LiAgH2 (space group R-3m, rhombohedral) was studied in GGA-PBEsol, where its formation energy equals -0.14 eV atom⁻¹.

CoCu2Al2 (space group R3m, rhombohedral) (biaxially strained by +2% in the (0001) plane) was studied in GGA-PBE, where its DOS within ~0.2 eV of EF equals 0.660 states/eV per atom, its near-EF spin polarization equals -34.77 %, its highest spin moment of any atom equals 1.019 Bohr magnetons, its energy difference ΔE with respect to the unstrained lattice equals 6.635 meV atom⁻¹ and its avg. in-plane stress (+ = tension) equals 4.002 GPa.

Within r²SCAN, CdIn2GeO6 (space group P-6m2) (at 2.5 GPa) is found to have a V/N of 12.9 Å³ per atom.

Sn2ZrTiO6 (space group Pmm2, orthorhombic) was studied in DFT-LDA (remark: doubtful: it includes the strain energy of another functional's geometry), where its formation energy equals -2.76 eV atom⁻¹.

baddeleyite-type TiO2 (space group P21/c) was studied in GGA-PBEsol, where its V/N equals 9.6 Å³ per atom. Measurements on TiO2 (P21/c) find a volume of 8.68 Å³/atom (diffraction).

An isolated sheet of InSe (+1% in-plane biaxial strain) was studied in PET-MAD-S 1.6 (machine-learned potential), where its energy difference ΔE with respect to the unstrained lattice equals 1.479 meV atom⁻¹ and its average in-plane stress (tensile positive) equals 0.661 N/m.

Ba2ZrTiO6 (space group Fm-3m, cubic) was studied in r²SCAN, where its computed minimum direct band gap equals 2.701 eV.

Within WC, YScN2 (space group Cm) (remark: doubtful: it includes the strain energy of another functional's geometry) is found to have an energy per atom referenced to the C2/m atomic arrangement of -5.113 meV atom⁻¹.

GeSi2O6 (space group C222) was studied in optB88-vdW, where its electron effective mass m* equals 0.54 m_e.

Ni2SiO4 (space group Fd-3m) (+1.2% biaxial strain in the (111) plane) was studied in GGA-PBEsol, where its highest spin moment of any atom equals 1.556 Bohr magnetons, its energy difference ΔE with respect to the unstrained lattice equals 2.578 meV atom⁻¹ and its avg. in-plane stress (+ = tension) equals 3.949 GPa. Experimentally, Ni2SiO4 (Pnma) has an ordered moment of 2.08 μB (for Ni, the larger of two sites' moments, at 2 K, by neutron diffraction, on a powder).

PbHg3Se2Te2 (space group R3m) was studied in PET-OMat-S (machine-learned potential) (remark: without LO-TO splitting), where its ω_max(Γ) equals 122 cm⁻¹.

Within GGA-PBE, Se (space group Pm-3m, cubic) (biaxially strained by +2.4% in the (001) plane) (remark: doubtful) is found to have an average Fermi velocity of 14.69 10⁵ m/s and an energy difference ΔE with respect to the unstrained lattice of 12.37 meV atom⁻¹.